Task: estimate the r²SCAN result for RbGeAs (space group P63mc).
Answer: net spin moment 0.0 μ_B/atom

Q: What does HSE06 give for monoclinic HgTeO4 (space group P2/c)?
A: The theoretical lowest direct bandgap is 2.88 eV.

Q: What does r²SCAN+D4 give for tetragonal CI4 (space group I-42m)?
A: The net spin moment is 0.0 μ_B/atom.

Task: estimate the r²SCAN+rVV10, from the Fermi surface result for NiAs-type NiBi.
Answer: direction-averaged plasma frequency 6.44 eV

Task: estimate the r²SCAN result for LiBF4 (space group P21).
Answer: atomic volume 10 Å³ per atom
As measured, LiBF4 (P3121) has a volume of 12.67 Å³/atom (200 K, diffraction).

Task: estimate the r²SCAN, fully quasi-harmonic result for tetragonal SrS2 (space group I4/mcm).
Answer: αV/3 at room temperature (r2SCAN, full QHA) 15.7 ppm/°C

Q: What does r²SCAN+rVV10 give for CsBr3 (space group Pnma) (remark: without LO-TO splitting)?
A: The highest Γ-point phonon frequency is 210 1/cm.

Q: What does r²SCAN+rVV10 give for tetragonal CaSnS2 (space group P4/mmm)?
A: The crystallographic density Dx is 3.93 g cm⁻³, the E_compound − E_competing phases is 48 meV/atom, the cohesive energy is 4.41 eV/atom and the D(EF) is 0.00 per eV per atom.

Task: estimate the r²SCAN+rVV10 result for RbYHgS3 (space group P21/m).
Answer: formation energy per atom -1.4 eV/atom

Task: estimate the r²SCAN+rVV10 result for Be10P2Se7 (space group P42/nmc).
Answer: formation energy per atom -0.8 eV/atom

Q: What does r²SCAN+rVV10 give for rhombohedral Pb3Sb2Te2S4 (space group R-3m)?
A: The crystallographic density Dx is 6.75 g cm⁻³, the E_compound − E_competing phases is 7 meV/atom and the cohesive energy is 3.38 eV/atom.

Task: estimate the HSE06 result for monoclinic CClOF3 (space group Cm).
Answer: theoretical lowest direct bandgap 5.25 eV

Q: What does r²SCAN+rVV10 give for monoclinic BaBi4GeI4 (space group P2/m)?
A: The crystallographic density Dx is 6.29 g cm⁻³, the E_compound − E_competing phases is 162 meV/atom and the cohesive energy is 2.83 eV/atom.

Task: estimate the r²SCAN result for cubic Mg2PdSb (space group Fm-3m).
Answer: crystallographic density Dx 5.93 g cm⁻³, E_compound − E_competing phases 259 meV/atom, cohesive energy 2.88 eV/atom and D(EF) 0.34 per eV per atom

Q: What does r²SCAN give for tetragonal ZnB2Se4 (space group I-4)?
A: The formation energy per atom is -0.3 eV/atom.

Q: What does PBEsol, Reuss's bound at 300 K give for rhombohedral AgLaO2 (space group R-3m)?
A: The PBEsol Reuss bulk modulus KR at room temperature is 99 GPa.

Q: What does r²SCAN give for trigonal BaAlGeH (space group P3m1)?
A: The formation energy per atom is -0.6 eV/atom.

Task: estimate the r²SCAN result for tetragonal CaYSe2 (space group P4/mmm).
Answer: atomic volume 25 Å³ per atom

Q: What does a learned potential, which relaxed it where DFT didn't give for La5Pb3P (space group P63/mcm)?
A: The average atomic volume at the MLIP-relaxed geometry is 31.54 Å³ per atom, the formation energy ΔEf predicted by a machine-learned interatomic potential (MLIP) for its own relaxed structure is -1.003 eV/atom and the E_hull (ML potential only, no DFT relaxation) is -12 meV/atom.

Q: What does r²SCAN give for monoclinic Ba2ZnTeO6 (space group C2/m)?
A: The static dielectric constant is 18.

Task: estimate the r²SCAN result for Ba2Au2SiAs (space group P-6m2).
Answer: atomic volume 27 Å³ per atom

Task: estimate the r²SCAN result for HoZn (space group Pm-3m).
Answer: atomic volume 22 Å³ per atom
When HoZn (Pm-3m) is measured, the volume is 22.33 Å³/atom (diffraction).

Q: What does r²SCAN give for Li2BiInS4 (space group P2/m)?
A: The net spin moment is 0.0 μ_B/atom.

Q: What does r²SCAN give for orthorhombic SrPdZn2 (space group Cmcm)?
A: The formation energy per atom is -0.5 eV/atom.

Q: What does HSE06 give for Li7N2H (space group R-3m)?
A: The theoretical lowest direct bandgap is 2.42 eV.

Q: What does r²SCAN+rVV10 give for RbMgPSe4 (space group I222)?
A: The formation energy per atom is -0.9 eV/atom.

Q: What does r²SCAN give for orthorhombic TiMo2B4 (space group Immm)?
A: The atomic volume is 10 Å³ per atom.

Task: estimate the G0W0 from r²SCAN (with r²SCAN's spin-orbit coupling added) result for hexagonal Rb2GeF6 (space group P6_3mc).
Answer: theoretical smallest direct gap from G0W0 with spin-orbit coupling 11.46 eV and theoretical offset of the smallest direct gap above the band gap in G0W0 with SOC 0.00 eV

Q: What does r²SCAN give for orthorhombic Na2SrZnSb2 (space group Pmn2_1)?
A: The crystallographic density Dx is 4.24 g cm⁻³, the E_compound − E_competing phases is 28 meV/atom and the cohesive energy is 2.46 eV/atom.

Task: estimate the r²SCAN result for Ti2TcIn (space group P4/mmm).
Answer: formation energy per atom -0.5 eV/atom

Task: estimate the r²SCAN result for cubic UO2(SO4) (space group I-43d).
Answer: formation energy per atom -2.3 eV/atom
As measured, UO2(SO4) (phase not stated) has a formation enthalpy of -1888 kJ/mol (298 K).

Task: estimate the r²SCAN+D4 result for orthorhombic ScSCl (space group Pmmn).
Answer: formation energy per atom -2.3 eV/atom